| formula | symmetry | system | experiment | method | ionization potential [eV] |
|---|---|---|---|---|---|
| aluminum arsenide | - | (110)-oriented surface, film 10.1 angstroms in thickness | AlAs (F-43m): ionisation energy = 6 eV | PW91 | 5.37 |
| Ge<sub>2</sub>O<sub>6</sub>Sn | C2/c, No. 15 | (001)-oriented surface, film 10.6 angstroms in thickness | - | PBE | 7.20 |
| Ge2Si3 | C2/m | (001) surface, 16.1 Å film, hydrogen-capped | - | PBEsol | 4.71 |
| zinc monoarsenide | Pbca, No. 61 | (001)-oriented surface, film 7.6 angstroms in thickness | - | PBE+D3 | 4.75 |
| SiO2 | - | (001) film, about 9 Å thick, with Se for the outermost O | - | PBE0@PBE | 7.62 |
| GeSn | F-43m, No. 216 | (110)-oriented surface, 4.3 Å slab, dangling bonds saturated with H | - | PBEsol | 4.88 |
| orthorhombic germanium monosulfide | - | sheet, layer number N = 1 | GeS (orthorhombic (GeS-type, Pnma)): ionisation energy = 5.7 eV (photoemission) | PBE0@PBE | 5.64 |
| Al<sub>2</sub>GaP<sub>3</sub> | Imm2, No. 44 | (100)-oriented surface, film 3.9 angstroms in thickness | - | HSE06@PBE | 6.39 |
| wurtzite SiGe | P63mc | (11-20) surface, 5.9 Å film, hydrogen-capped | - | PBEsol | 5.07 |
| tetragonal zirconium dioxide | - | (100)-oriented surface, film 5.4 angstroms in thickness | - | PBEsol | 5.01 |
| Ge<sub>3</sub>H | - | sheet, H → Br in the outermost H layer | - | HSE06 | 5.88 |
| Ag2InGaSe4 | I-4 | (100) surface, 9.0 Å film | - | HSE06@PBE | 6.27 |
| chalcopyrite MgSnAs2 | I-42d | (110) surface, 4.3 Å film | - | revPBE+D3(BJ) | 5.34 |
| orthorhombic zinc germanium nitride | Pna2<sub>1</sub>, No. 33 | (100)-oriented surface, film 8.2 angstroms in thickness | - | rSCAN | 5.77 |
| rutile GeO2 | P42/mnm | (001) surface, 11.6 Å film | - | r2SCAN | 7.31 |
| vacancy-ordered double perovskite Rb2SnCl6 | Fm-3m | (111) surface, 5.8 Å film | - | PBE0@PBE | 8.31 |